DFT results

With r2SCAN, we obtain for Mg₂Zn₃S₄Te in Cm a theoretical widest band gap in the vicinity of the Fermi level of 0.717 eV and a theoretical E_LUMO − E_HOMO of 0.717 eV. Calculations on P substituting for O (site 2 of 4) in CaAl2O4 in P21/m (3.12% P) with B3PW91 (remark: doubtful) yield a theoretical widest band gap in the vicinity of the Fermi level of 2.474 eV. Experiment gives NiTiO3 (R-3) an ordered moment of 2.25 μB (ilmenite, for Ni). With sX-LDA, we obtain for ilmenite nickel titanate in R-3 (remark: not the ground state) a theoretical widest band gap in the vicinity of the Fermi level of 4.652 eV, a theoretical E_LUMO − E_HOMO of 4.652 eV and a largest atomic spin magnetic moment of 1.796 μ_B. Calculations on a tantalum-for-chromium substitution in K₂MgH₄Cr₂O₁₀ in P-1 (1 in 6) with DD-r2SCANH (remark: doubtful) yield a theoretical widest band gap in the vicinity of the Fermi level of 4.824 eV. In the lab, undoped Ca3SiO (Imma) shows a band gap of 0.87 eV (powder, diffuse reflectance). Calculations on In substituting for Ca (11-fold site) in Ca3SiO in Imma (1 in 18) with HSE06 (remark: doubtful: a hybrid seldom loses a moment, so this one has probably kept a false state from its start) yield a theoretical widest band gap in the vicinity of the Fermi level of 0.301 eV, a theoretical E_LUMO − E_HOMO of 0.000 eV, a net spin magnetic moment per cell of 0.000 μ_B and a largest atomic spin magnetic moment of 0.000 μ_B. Calculations on a neutral S-on-Br antisite in ScBi2S4Br in C2/m (48-atom cell) with DD-r2SCANH yield a theoretical widest band gap in the vicinity of the Fermi level of 1.697 eV, a theoretical E_LUMO − E_HOMO of 1.697 eV and a net spin magnetic moment per cell of 1 μ_B. With PBEsol, we obtain for Ba₂GeSe₄ in P2₁/m a theoretical widest band gap in the vicinity of the Fermi level of 1.262 eV and a theoretical E_LUMO − E_HOMO of 1.262 eV. Calculations on a neutral vacant calcium site in double perovskite Ca₂FeSbO₆ (40-atom cell) with r2SCAN (remark: not the ground state; doubtful) yield a theoretical widest band gap in the vicinity of the Fermi level of 0.456 eV. Calculations on a chlorine-for-bromine substitution (next to 2 K, 3 Rb and 1 Tl) in Rb₂KTlBr₄ in P2/m (1 in 16) with r2SCAN yield a theoretical widest band gap in the vicinity of the Fermi level of 4.175 eV and a theoretical E_LUMO − E_HOMO of 4.175 eV. As measured, ScNbO4 (P2/c) has a band gap of 4.8 eV (monoclinic wolframite-type, powder, UV-vis diffuse reflectance). Calculations on monoclinic wolframite scandium niobate with HISS yield a theoretical widest band gap in the vicinity of the Fermi level of 6.095 eV and a theoretical E_LUMO − E_HOMO of 6.095 eV. Calculations on α-BiSeO₃Cl with SOGGA11-X yield a theoretical widest band gap in the vicinity of the Fermi level of 6.639 eV and a theoretical E_LUMO − E_HOMO of 6.639 eV. With HISS, we obtain for a sulfur-for-nitrogen substitution (site 2 of 3) in Zn₃MoN₄ in Pmn2₁ (1 in 16) (remark: doubtful) a theoretical widest band gap in the vicinity of the Fermi level of 1.981 eV. Experimentally, MgGeP2 (sphalerite, F-43m) has a band gap of 2.0 eV. Calculations on MgGeP2 in I-42d with mBJ yield a theoretical widest band gap in the vicinity of the Fermi level of 2.268 eV and a theoretical E_LUMO − E_HOMO of 2.268 eV. As measured, undoped MgBi2O6 (P42/mnm) has a band gap of 1.8 eV (powder, optical band gap). Calculations on a gold-for-bismuth substitution in trirutile-type MgBi₂O₆ (1 in 8) with PBE0-1/3 yield a theoretical widest band gap in the vicinity of the Fermi level of 3.156 eV and a theoretical E_LUMO − E_HOMO of 3.156 eV. Calculations on a neutral Se vacancy (site 2 of 2) in Ge7S2Se2Te3 in Cm (56-atom cell) with HSE06 yield a theoretical widest band gap in the vicinity of the Fermi level of 0.221 eV and a theoretical E_LUMO − E_HOMO of 0.138 eV. Calculations on a lithium-for-mercury substitution in ordered Hg₀.₂₅Zn₀.₇₅Se in P3m1 (1 in 4) with PBEsol yield a theoretical widest band gap in the vicinity of the Fermi level of 0.696 eV and a theoretical E_LUMO − E_HOMO of 0.000 eV. With PBEsol, we obtain for a sulfur-for-nitrogen substitution (site 5 of 7) in InGa₂Al₄N₇ in R3m (1 in 21) a theoretical widest band gap in the vicinity of the Fermi level of 0.976 eV and a theoretical E_LUMO − E_HOMO of 0.000 eV. Calculations on a nitrogen-for-sulfur substitution (site 5 of 8) in ordered Mg₀.₃₇₅Zn₀.₆₂₅S in P3m1 (1 in 24) with HSE06 (remark: doubtful: the run may have ended in a false, metastable or unconverged electronic or spin state) yield a theoretical widest band gap in the vicinity of the Fermi level of 3.195 eV, a theoretical E_LUMO − E_HOMO of 0.000 eV, a net spin magnetic moment per cell of 0.014 μ_B and a largest atomic spin magnetic moment of 0.225 μ_B. Calculations on SrH₁₂O₆Cl₂ in P321 with vdW-DF-cx yield a theoretical widest band gap in the vicinity of the Fermi level of 5.086 eV and a theoretical E_LUMO − E_HOMO of 5.086 eV. With DD-r2SCANH, we obtain for a phosphorus-for-sulfur substitution (site 2 of 2) in sodium orthothioborate in C2/c (1 in 12) a theoretical widest band gap in the vicinity of the Fermi level of 3.179 eV, a theoretical E_LUMO − E_HOMO of 3.179 eV, a net spin magnetic moment per cell of 1 μ_B and a largest atomic spin magnetic moment of 0.278 μ_B. With PBEsol, we obtain for CaMg₆VO₈ in P4/mmm (remark: doubtful: the moment doesn't fit the electron count, so bands are partly filled on this k-mesh) a theoretical widest band gap in the vicinity of the Fermi level of 1.974 eV and a theoretical E_LUMO − E_HOMO of 0.000 eV. When undoped CuCNS (beta, hexagonal (rhombohedral), R3m) is measured, the band gap is 3.6 eV (powder, UV-visible absorption). Calculations on an aluminum-for-carbon substitution in 3R beta-CuCNS (1 in 13) with LDA yield a theoretical widest band gap in the vicinity of the Fermi level of 1.051 eV and a theoretical E_LUMO − E_HOMO of 0.107 eV. Experiment gives LiMgN (alloy, Fm-3m) a band gap of 3.2 eV (photoacoustic spectroscopy). Calculations on half-Heusler lithium magnesium nitride with DD-r2SCANH yield a theoretical widest band gap in the vicinity of the Fermi level of 4.433 eV and a theoretical E_LUMO − E_HOMO of 4.433 eV. Calculations on a neutral vacant hydrogen site (site 2 of 2) in BaH₄O₂Br₂ in C2/c (36-atom cell) with PBE0 (remark: doubtful) yield a theoretical widest band gap in the vicinity of the Fermi level of 3.329 eV. Measurements on HfO2 (monoclinic, P21/c) find a band gap of 5.7 eV. Calculations on hafnium oxide in P4₂/nmc with DD-r2SCANH yield a theoretical widest band gap in the vicinity of the Fermi level of 7.068 eV and a theoretical E_LUMO − E_HOMO of 7.068 eV. Calculations on In₃AlAs₂Sb₂ in Amm2 with r2SCAN+rVV10 yield a theoretical widest band gap in the vicinity of the Fermi level of 0.218 eV and a theoretical E_LUMO − E_HOMO of 0.218 eV. With r2SCAN, we obtain for LuGaB₂O₅N in P1 (middle pair) a theoretical widest band gap in the vicinity of the Fermi level of 3.036 eV and a theoretical E_LUMO − E_HOMO of 1.548 eV. Calculations on a neutral vacant tantalum site in Bi₃TaO₇ in C222₁ (44-atom cell) with r2SCAN yield a theoretical widest band gap in the vicinity of the Fermi level of 1.599 eV and a theoretical E_LUMO − E_HOMO of 0.000 eV. With PBE0, we obtain for Mg₆W₃O₁₄N in Cm (close pair) a theoretical widest band gap in the vicinity of the Fermi level of 2.638 eV and a theoretical E_LUMO − E_HOMO of 2.638 eV. With r2SCANh, we obtain for Sr₂Cu₂HfSe₅ in C2/m a theoretical widest band gap in the vicinity of the Fermi level of 0.873 eV and a theoretical E_LUMO − E_HOMO of 0.873 eV. Calculations on ordered MoSe₀.₇₅Te₁.₂₅ in Pm with r2SCAN+rVV10 yield a theoretical widest band gap in the vicinity of the Fermi level of 0.675 eV and a theoretical E_LUMO − E_HOMO of 0.675 eV. Calculations on Cs₂CaF₄ in I4/mmm with r2SCAN50 yield a theoretical widest band gap in the vicinity of the Fermi level of 11.75 eV and a theoretical E_LUMO − E_HOMO of 11.75 eV.